DFT results

Within SevenNet-0 (machine-learned potential), Hf4 P1 Zn1 (I422, No. 97) is found to have a bulk modulus of 142 GPa.

Au1 P1 Se4 (P-1, No. 2) was studied in HSE06+D3(BJ), where its hole mass (harmonic mean over directions) equals 1.360 m_e, its shear modulus (Hill average) equals 10.18 GPa, its Young's modulus (Hill average) equals 26.03 GPa and its Poisson's ratio (Hill average) equals 0.279.

Within BEEF-vdW, C1 Hf2 Si1 (P63/mmc, No. 194) (remark: without LO-TO splitting) is found to have a highest zone-center phonon frequency of 576 cm⁻¹.

BiSb3SeTe5 (Pm) (on the lattice of InSb3SeTe5) was studied in PET-OMat-S+D3(BJ) (machine-learned potential), where its lowest optical phonon at the zone centre (negative if imaginary) equals 45.87 cm⁻¹.

Within CAM-B3LYP, Cs3KRb2Au3Cl3 (Cm) is found to have a theoretical smallest direct gap of 5.773 eV.

Within PBEsol, Nb1 Pd8 Pt2 Ta1 (C2/m, No. 12) (+3% uniaxial strain along [100]) is found to have a volume of 15.1 Å³ per atom.

La1 O8 Y3 (Cm, No. 8) was studied in PBEsol, where its mean electron effective mass equals 0.63 electron masses.

BaCu2Ga2 (I4/mmm) was studied in SevenNet-0 (machine-learned potential), where its formation energy equals -0.25 eV per atom.

B8 magnesium telluride was studied in LDA, where its theoretical smallest direct gap equals 1.721 eV. As measured, MgTe (F-43m) has a band gap of 3.6 eV.

Au2 Cu1 Zn3 (P4/mmm, No. 123) was studied in PBEsol, where its lowest optical phonon at the zone centre (negative if imaginary) equals 56.89 cm⁻¹.

Ga3 In1 S1 Te3 (P3m1, No. 156) (at 1 GPa) was studied in TASK, where its theoretical smallest direct gap equals 1.531 eV.

Au1 Cu1 Sr4 (P4/mmm, No. 123) was studied in LDA, where its density of states within about 0.2 eV of the Fermi level equals 1.028 states/eV per atom.

Within HISS+SOC, Ba6Sr2CaZn3 (Cmm2) is found to have a volume of 47.5 Å³ per atom.

Ag1 Ga1 Sc1 (P-6m2, No. 187) was studied in PBEsol, where its formation energy equals -0.49 eV per atom.

Within PBEsol, Cu1 Ga4 In1 Y1 (P4/mmm, No. 123) is found to have a density of states within about 0.2 eV of the Fermi level of 0.388 states/eV per atom, a shear modulus (Hill average) of 30.14 GPa, a Young's modulus (Hill average) of 80.08 GPa, an elastic constant C11 of 118.2 GPa, an elastic constant C12 of 54.41 GPa and an elastic constant C13 of 53.80 GPa.

Nb1 Ta1 (Cmmm, No. 65) (on the lattice of NbMo) was studied in AM05, where its theoretical band gap equals 0.00 eV.

Within TASK, CaIn3Al (I4mm) (at 2 GPa) is found to have a density of states within about 0.2 eV of the Fermi level of 0.196 states/eV per atom.

Be3 Se4 Zn1 (P-43m, No. 215) (at 2.5 GPa) was studied in PBEsol, where its lowest optical phonon at the zone centre (negative if imaginary) equals 98.58 cm⁻¹.

NaGeH (P21/m) was studied in AM05 (remark: doubtful: the gap is so narrow that the bands may be crossed or inverted), where its theoretical smallest direct gap equals 0.031 eV.

Within HISS, Hg1 Mg1 Te3 Zn1 (Cm, No. 8) is found to have a volume of 32.1 Å³ per atom.

Bi1 K3 O9 Ta2 (P-3m1, No. 164) (+0.75% biaxial strain in the (0001) plane) was studied in r2SCAN, where its lowest optical phonon at the zone centre (negative if imaginary) equals 130.9 cm⁻¹.

Within r2SCAN, Cd2 Cs2 S1 Se2 (C2/m, No. 12) (on the lattice of Rb2Cd2SSe2) is found to have a theoretical smallest direct gap of 1.980 eV.

Within rev-vdW-DF2, L12 Pt3Sn (Pm-3m) (+1% biaxial strain in the (001) plane) is found to have a volume of 16.9 Å³ per atom. Measurements on unstrained Pt3Sn (Pm-3m) find a volume of 16.00 Å³/atom (diffraction).

Cd4 S5 Te2 Zn3 (R3m, No. 160) (-0.5% biaxial strain in the (0001) plane) was studied in Stillinger-Weber (force field), where its lowest optical phonon at the zone centre (negative if imaginary) equals 29.63 cm⁻¹.